Simulation summary

Experimentally, ZnWO4 (P2/c) has a volume of 11.03 Å³/atom (diffraction). Within PET-MAD-S 1.6 (machine-learned potential), ZnWO4 (P2/c) is found to have an atomic volume of 10.9 A^3/atom. HgZn7SeTe7 (Pm) was studied in Stillinger-Weber (force field) (remark: without LO-TO splitting), where its top zone-centre optical mode equals 296 cm^-1. Within DFT-r2SCAN, α-LiGaO2 (R-3m) ([11-20] axis strained uniaxially by +2.4%) (remark: doubtful) is found to have a mh* (harmonic average over directions) of 1.666 m₀. Within PBE+D3(BJ), W2SSe3 (P-6m2) is found to have a lattice parameter a of 3.247 angstrom, a lattice constant c of 25.26 angstrom, a mass density of 9.165 g/cc, a mean nearest-neighbor separation of 2.495 angstrom, a shortest S–neighbor distance in the first coordination shell of 2.420 angstrom and a longest center-to-vertex distance in the S coordination polyhedron of 2.420 angstrom. Experiment gives CsSnBr3 (Pm-3m) a = 5.785 Å (cubic perovskite, powder XRD). Within DFT-PBEsol, cubic CsSnBr3 (Pm-3m) is found to have a lattice parameter a of 5.782 angstrom, a mass density of 4.220 g/cc, a mean nearest-neighbor separation of 3.131 angstrom, a shortest Cs–neighbor distance in the first coordination shell of 4.089 angstrom and a longest center-to-vertex distance in the Cs coordination polyhedron of 4.089 angstrom. Within optB86b-vdW, TlGaSeTe (P-3m1) is found to have an atomic volume of 30.3 A^3/atom. HfZrSe4 (P-3m1) was studied in PET-OMAD-S+D3(BJ) (machine-learned potential) (remark: without LO-TO splitting), where its top zone-centre optical mode equals 271 cm^-1. Within MS2, an ultrathin sheet of Bi2Te2Se (in-plane εxx = εyy = +2%) is found to have a calculated electronic band gap of 0.95 eV.